First-principles data

compound & symmetry & method & remark & result & experiment \\
\hline
K$_{2}$Cr$_{3}$S$_{4}$ & Cm, #8 & r2SCAN meta-GGA & the magnetic order is undecided & maximum local magnetic moment 3.16 μ_B; magnetization 0.00 T; energy gain of the FM state over the most stable alternative spin configuration -226 meV per magnetic atom & - \\
Ba$_{2}$GeSe$_{4}$ & P2$_{1}$/m, #11 & r2SCAN+rVV10 & - & density 5.13 g cm⁻³; energy relative to competing phases -66 meV per atom; energy of cohesion 4.36 eV atom⁻¹ & - \\
PaO2F & R-3m & r2SCAN+rVV10 & - & density 9.16 g cm⁻³; energy relative to competing phases 47 meV per atom; energy of cohesion 7.29 eV atom⁻¹ & - \\
RbMo3S3 & P63/m & DFT (PBE) & - & net magnetic moment μ 0.00 μB/atom & - \\
K$_{4}$PtAu$_{2}$ & I$\bar{4}$2d, #122 & HSE06 hybrid DFT & - & calculated E$_{g}$^dir 2.10 eV & - \\
Na$_{3}$ScThO$_{5}$ & Cm, #8 & r2SCAN meta-GGA & - & calculated band gap E$_{g}$ 4.71 eV & - \\
Ag$_{8}$O$_{7}$ & I$\bar{4}$m2, #119 & r2SCAN meta-GGA & - & density 7.19 g cm⁻³; energy relative to competing phases 66 meV per atom; energy of cohesion 2.94 eV atom⁻¹; density of states at the Fermi energy 0.37 per eV per atom & - \\
ThAs & Fm$\bar{3}$m, #225 & r2SCAN+rVV10 & - & bulk modulus K 109 GPa & bulk modulus 118 GPa (high-pressure X-ray diffraction) \\